At the r2SCAN meta-GGA level, monoclinic HfWTi2O8 (space group Cm, No. 8) (under uniaxial strain of +3% in the [010] direction) shows a unit-cell edge length a of 12.12 Å, a unit-cell parameter b of 4.051 Å, a lattice parameter c of 6.603 Å, a crystallographic density Dx of 6.249 g/cm^3, a mean distance to the closest neighbouring atom of 1.909 Å and a shortest center-to-vertex distance in the O coordination polyhedron of 1.756 Å.
According to r2SCAN+D3(BJ), cubic LiAg2Sb (space group Fm-3m, No. 225) has a mean atomic volume of 18 A^3/atom.
According to GFN1-xTB (tight binding), trigonal NbSi7C8 (space group P3m1, No. 156) has a mean atomic volume of 12 A^3/atom.
According to AM05, antifluorite Li2S (biaxial ε∥ = -2%, (001) plane) has a mean atomic volume of 15 A^3/atom. As measured, unstrained Li2S (Fm-3m) has a volume of 15.62 Å³/atom (diffraction).
At the GGA-PBEsol level, trigonal In2PSb (space group P3m1, No. 156) (biaxial ε∥ = +1%, (11-20) plane) shows a mean atomic volume of 30 A^3/atom.
At the GGA-PBEsol level, rhombohedral AuAl (space group R-3m, No. 166) shows a B0 of 117 GPa.
At the GGA-PBE level, Rb2MnTe2 (space group Ibam) (-0.75% biaxial strain in the (001) plane) shows a maximum local spin moment of 4.683 Bohr magnetons, an E_strained − E_unstrained of 0.494 meV per atom and a ⟨σ∥⟩ (tension positive) of -0.271 GPa.
According to GGA-PBEsol, rhombohedral V2O3 (biaxial ε∥ = -1%, (10-10) plane) has a lattice parameter c of 14.10 Å, a crystallographic density Dx of 5.346 g/cm^3, a mean distance to the closest neighbouring atom of 1.938 Å, a shortest center-to-vertex distance in the V coordination polyhedron of 1.938 Å, a longest V bond length in the first coordination shell of 2.013 Å and a perpendicular strain ε⊥ along the (10-10) normal of 1.097 %. In the lab, unstrained V2O3 (corundum, R-3c) shows c = 14.002 Å (298 K) and a density of 4.87 g/cm³ (given as specific gravity).
According to GGA-PBEsol, Ti6CN5 (space group P2/m) (-1.5% uniaxial strain along [010]) has an average DOS within approximately ±0.4 eV of the Fermi level of 0.374 states/eV per atom, an E_strained − E_unstrained of 3.184 meV per atom and a σ (uniaxial, tension positive) of -7.113 GPa.
According to GGA-PBE, tetragonal InBSb2 (space group P-4m2, No. 115) (+2% biaxial strain in (001), no Poisson relaxation) has an average DOS within approximately ±0.2 eV of the Fermi level of 0.141 states/eV per atom, an E_strained − E_unstrained of 7.428 meV per atom and a ⟨σ∥⟩ (tension positive) of 2.141 GPa.
At the PET-OMAD-S (machine-learned potential) level, trigonal Li13Sn5 (space group P-3m1, No. 164) (under uniaxial strain of -1.6% in the [1-100] direction) shows a mean atomic volume of 17 A^3/atom. When unstrained Li13Sn5 (P-3m1) is measured, the volume is 18.20 Å³/atom (diffraction).
At the rigid-ion Morse (force field) level, BaSrZr2O6 (space group P4/mmm) shows an energy relative to the Amm2 phase of 0.00 meV per atom.
According to PET-MAD-S 1.6 (machine-learned potential), trigonal PbHgSSe (space group P3m1, No. 156) has a mean atomic volume of 33 A^3/atom.
At the PW91 level, hexagonal SrAu2 (space group P6/mmm, No. 191) (biaxial ε∥ = -1.5%, (0001) plane) shows a mean atomic volume of 26 A^3/atom. In experiments on unstrained SrAu2 (Imma), the volume is 24.15 Å³/atom (diffraction).
According to GGA-PBEsol, CdPO3 (space group R3) (+1.2% uniaxial strain along [0001]) has a mean lateral strain ε_lat of -0.198 %.
At the GGA-PBE level, monoclinic HfSi3O8 (space group C2, No. 5) (under uniaxial strain of +1.6% in the [001] direction) shows a unit-cell edge length a of 7.551 Å, a unit-cell parameter b of 7.651 Å, a lattice parameter c of 7.725 Å, a crystallographic density Dx of 2.907 g/cm^3, a mean distance to the closest neighbouring atom of 1.653 Å and a shortest center-to-vertex distance in the Hf coordination polyhedron of 1.934 Å.
At the GGA-PBEsol level, orthorhombic Cs2LiVS4 (space group Fddd, No. 70) (under uniaxial strain of +1.2% in the [010] direction) shows a longest Cs bond length in the first coordination shell of 3.835 Å and a mean lateral strain ε_lat of -0.321 %.
At the GGA-PBEsol level, tetragonal HfSn2O6 (space group I4/mmm, No. 139) shows a crystallographic density Dx of 8.701 g/cm^3, a mean distance to the closest neighbouring atom of 2.192 Å, a unit-cell edge length a of 3.585 Å, a lattice parameter c of 15.21 Å and a mean distance between the tin site and the 8 closest atoms of 2.199 Å.
At the GGA-PBEsol level, cubic CdCo3O4 (space group Pm-3m, No. 221) (remark: not the ground state) shows a lowest zone-center optical phonon frequency (negative if imaginary) of -130.6 cm-1.
At the PET-MAD-S 1.6 (machine-learned potential) level, tetragonal TiNbCuAl5 (space group P4/mmm, No. 123) (biaxial ε∥ = -1%, (001) plane) shows an E_strained − E_unstrained of 2.648 meV per atom and a ⟨σ∥⟩ (tension positive) of -2.836 GPa.
According to r2SCAN meta-GGA, monoclinic PbGe9 (space group Cm, No. 8) has an average DOS within approximately ±0.2 eV of the Fermi level of 0.049 states/eV per atom.
According to MACE-MPA-0 (machine-learned potential), 4H-SiC (space group P63mc) (-0.5% biaxial strain in the (10-10) plane) has a mean atomic volume of 10 A^3/atom. In experiments on unstrained SiC (24-layer polytype, R3m), the volume is 10.37 Å³/atom (diffraction).
At the GGA-PBE level, CsLiClBr (space group R3m) (at 1 GPa) shows a change in cell volume of -5.555 %.
At the PET-MAD-S 1.6 (machine-learned potential) level, cubic AuGe2 (space group Fm-3m, No. 225) shows a shear modulus (VRH average) of 15.63 GPa, a VRH Young's modulus of 44.50 GPa, an elastic tensor component C11 of 129.5 GPa, an elastic tensor component C12 of 81.83 GPa, an elastic tensor component C44 of 11.71 GPa and a polycrystalline Poisson's ratio ν (Hill average) of 0.424.